Formula & Symmetry & Case & Theory & Remark & Result & measured \\
\hline
ZrHf$_2$C$_3$(10-10) surface & P-3m1, #164 & 11.4 Å thick film & DFT-PBE & - & density of states within about 0.2 eV of the Fermi level 0.494 states/eV per atom & - \\
Sn$_2$SSe & Amm2, #38 & ultrathin sheet, 2L & DFT (LDA) & doubtful & ionization potential 4.46 eV & - \\
Na$_2$BrF & P4/mmm, #123 & - & DFT (r2SCAN) & - & mean electron mass 0.43 electron masses & - \\
TaHfCN & P1, #1 & - & r²SCAN+SOC & - & density of states within about 0.4 eV of the Fermi level 0.236 states/eV per atom & - \\
nisbite (nickel diantimonide) & - & - & DFT (LDA) & - & density of states within about 0.2 eV of the Fermi level 0.408 states/eV per atom & - \\
Sb$_2$STe$_2$ & R3m, #160 & substitutional Bi on the Te site (6-fold site), 1-in-14 replacement & PBE+D3(BJ) & - & lattice constant a 4.146 Å; lattice constant c 28.84 Å; mean distance from the doped site to its 6 nearest neighbours 3.129 Å; change in volume per atom -0.437 % & - \\
L10 NiCo(110) surface & - & 6.9 Å thick film & EAM (force field) & - & surface energy 2.76 J/m² & - \\
sodium ozonide & I4/mcm, #140 & - & LAK & - & calculated band gap 0.00 eV & - \\
ZrHf$_3$Ca$_4$S$_{12}$ & Pm, #6 & - & DFT (r2SCAN) & doubtful: it includes the strain energy of another functional's geometry & energy of formation -2.04 eV per atom & - \\
Ga$_3$InTe$_2$Se$_2$ & P3m1, #156 & neutral In self-interstitial, supercell size: 32 atoms & PBE+D4 & - & calculated widest gap near the Fermi level 0.321 eV; calculated gap between filled and empty levels 0.000 eV & - \\
SnTiSe$_4$ & C2/m, #12 & - & PBE+D3(BJ) & - & energy of formation -0.68 eV per atom & - \\
Mo$_4$TaSc & F-43m, #216 & neutral Mo antisite on the Ta site, 24-atom host supercell, chemical potentials taken from the elemental phases & DFT-PBE & - & defect formation energy 0.76 eV & - \\
GaAl$_2$In$_3$Se$_6$ & - & ultrathin sheet & DFT-PBE & doubtful: the cell and its end members may not have kept one structure & energy of mixing from InGaSe2 and InAlSe2 as such sheets -3.574 meV/atom & - \\
CdZnSe$_2$ & P-4m2, #115 & - & hybrid DFT (HSE06) & - & calculated band gap 1.65 eV & CdZnSe2 (alloy, F-43m): band gap = 2.1 eV (experimental value quoted from Adachi's 2009 compilation) \\
Ni$_2$HfSi$_2$(100) surface & I4/mmm, #139 & 5.6 Å thick film & SevenNet-0 (machine-learned potential) & - & surface energy 1.81 J/m² & - \\
ferroelectric sodium nitrite(100) surface & - & 8.9 Å thick film & DFT-PBEsol & - & calculated smallest direct gap 2.361 eV & bulk NaNO2 (Imm2): optical gap = 3.14 eV (293 K) \\
AlIn3P2AsSb & Pm & - & revTPSS & - & volume 27.2 Å³ per atom & - \\
γ-iron(110) surface & - & 7.4 Å thick film & DFT-PBE & - & surface energy 2.52 J/m² & Fe (γ, Fm-3m): mean surface energy = 2.15 J/m² (high temperature, near melting point) \\
PdSeS & Pca2$_1$, #29 & neutral S-site vacancy, 24-atom host supercell, chemical potentials taken from the elemental phases & rev-vdW-DF2 & - & defect formation energy 1.84 eV & - \\
ZnMg$_3$Se$_4$ & R-3m, #166 & - & PET-MAD-S 1.6 (machine-learned potential) & - & bulk modulus 69 GPa & - \\
FeB-type TiSi & Pnma & (010) surface, 10.9 Å film & MACE-MPA-0 (machine-learned potential) & - & surface energy 1.95 J/m² & - \\
Bi$_4$Sb$_2$Te$_6$S$_3$ & - & ultrathin sheet & DFT-PBEsol & - & mean distance to the nearest neighbour 2.881 Å; height between the outermost atoms 7.537 Å; lattice constant a 4.178 Å; lattice constant b 21.74 Å; mean distance from Te to its 3 nearest neighbours 3.045 Å; mean distance from S to its 3 nearest neighbours 2.800 Å & - \\
yttrium niobate(001) surface & P2$_1$, #4 & 5.3 Å thick film & DFT-PBEsol & - & surface energy 1.80 J/m² & - \\
LuRbOS & R3m, #160 & - & DFT-PBE & - & lowest optical phonon at the zone centre (negative if imaginary) 64.69 cm⁻¹ & - \\
Cd2SSe & P3m1 & - & PET-OMAD-S+D3(BJ) (machine-learned potential) & - & energy of formation -0.57 eV per atom & - \\
VHfS$_4$ & C2/m, #12 & - & PBE+D3(BJ) & - & density of states within about 0.4 eV of the Fermi level 0.490 states/eV per atom; spin polarisation near the Fermi level 69.95 %; largest spin moment on one atom 0.926 μB & - \\
VTa$_2$C$_3$(001) surface & Immm, #71 & 18.6 Å thick film & DFT-PBE & - & surface energy 3.45 J/m² & - \\
Cd3 S1 Se1 Te1 & Imm2 & (010) face, 6.6 Å film & PET-OMAD-S (machine-learned potential) & - & surface energy 0.33 J/m² & - \\
wurtzite BP & P63mc & (10-10) surface, 8.3 Å film & DFT-PBE & - & ionization potential 5.16 eV & - \\
Pt2Si3 & P63/mmc & (0001) surface, 6.0 Å film & DFT (r2SCAN) & - & surface energy 1.32 J/m² & - \\
SnGeSeTe & Pm & sheet, 1 layer & DFT (LDA) & doubtful & electron affinity 4.20 eV & - \\
SnMo$_2$TaS$_8$ & P-6m2, #187 & - & DFT (r2SCAN) & doubtful: it includes the strain energy of another functional's geometry & energy of formation -0.77 eV per atom & - \\